Simulation summary

* CdNiC2O6 (R-3): sX-LDA calculated bandgap 5.33 eV
* Cu2CdGeTe4 (I-42m), under 1 GPa pressure: r2SCAN0 (remark: doubtful) calculated bandgap 1.47 eV
* Rb2PdClF2Br (Amm2): DD-RSH-CAM calculated bandgap 5.79 eV
* wurtzite beryllium telluride, +1.5% biaxial strain in (11-20), no Poisson relaxation: GW (G₀W₀@r2SCAN) calculated bandgap 3.23 eV [experiment: unstrained BeTe (F-43m): band gap 2.8 eV]
* ordered Ga0.75Al0.25P0.25As0.75 (P3m1), +2% biaxial strain in (0001), no Poisson relaxation: HSE calculated bandgap 1.36 eV
* Ti2AlN (titanium aluminum nitride) (R-3m): HSE calculated bandgap 0.00 eV [experiment: Ti2AlN (MAX phase, P63/mmc): band gap 0 eV (a metal, no gap)]
* Dy2AsO2 (I4/mmm), fixed Sc2AsO2 cell: GGA-PBEsol calculated bandgap 0.00 eV
* CaLuS2 (calcium lutetium sulfide) (P4/mmm): HSE calculated bandgap 0.00 eV
* La2YRu3Si6 (lanthanum yttrium ruthenium silicide) (C2/m): HSE calculated bandgap 0.00 eV
* PdTl2F6 (Fm-3m): B1WC calculated bandgap 3.19 eV
* YSeCl (F-43m): PBEsol+SOC calculated bandgap 2.27 eV
* germanium oxide (Pa-3): LAK calculated bandgap 2.05 eV [experiment: GeO2 (amorphous): optical gap 5.6 eV (absorption edge, fused glass)]
* ordered Ga0.25Al0.75Sb0.25As0.75 (R3m), -3.6% [1-100] uniaxial strain: M08-HX calculated bandgap 2.56 eV
* BaSrCdAs2 (barium strontium cadmium arsenide) (Cmc2_1): DD-PBE0 calculated bandgap 1.10 eV
* ScSb2Se2S2Br (C2/m), -2% [010] uniaxial strain: HSE06+D3(BJ) calculated bandgap 1.80 eV
* intermetallic VAu (P4/mmm): HSE calculated bandgap 0.00 eV
* Rb2Ag2TiSe4 (rubidium silver titanium selenide) (C222): PBEsol+DMFT calculated bandgap 1.40 eV
* beta-tellurium(VI) oxide, +3% [0001] uniaxial strain: RS-DDH calculated bandgap 2.95 eV [experiment: unstrained TeO3 (VF3-type rhombohedral (phase I, beta-TeO3), R-3c): band gap 3.25 eV (powder)]
* wurtzite-derived Zn2SbN3 (Cmc21): HSE calculated bandgap 1.53 eV [experiment: Zn2SbN3 (alloy, P63mc): band gap 1.55 eV (film, 4.25 K, near-band-edge photoluminescence)]
* B7P2Bi3Sb2 (R3m): LDA (remark: doubtful: the gap is so narrow that the bands may be crossed or inverted) calculated bandgap 0.13 eV
* intermetallic HfTiPdCu (P4mm): optB88-vdW calculated bandgap 0.00 eV
* ordered Mg0.25Cd0.5Hg0.25Se (Amm2): GGA-PBEsol calculated bandgap 0.31 eV
* Al4NP3 (Amm2), (001) plane strained biaxially by +1.5%: GGA-PBEsol (remark: doubtful: the gap is so narrow that the bands may be crossed or inverted) calculated bandgap 0.02 eV
* Ga4TeSe2S (Pm): LDA calculated bandgap 0.68 eV
* intermetallic ZrV2Mo3 (Cmmm), fixed TiV2Mo3 cell: HSE calculated bandgap 0.00 eV
* intermetallic VAu4 (I4/mmm), (001) plane strained biaxially by -1.5%: r2SCAN-L calculated bandgap 0.00 eV
* AlTiSiN (P63mc): SCAN+rVV10 calculated bandgap 0.00 eV
* ordered CdS0.2Te0.8 (Imm2): r²SCAN calculated bandgap 0.96 eV
* ordered BeSnP1.5As0.5 (C2): HSE calculated bandgap 1.47 eV
* hexagonal trinickel nitride: BEEF-vdW calculated bandgap 0.00 eV
* intermetallic Ir4Pd (I4/m): r²SCAN calculated bandgap 0.00 eV
* In3GaPSb3 (R3m): LDA calculated bandgap 0.00 eV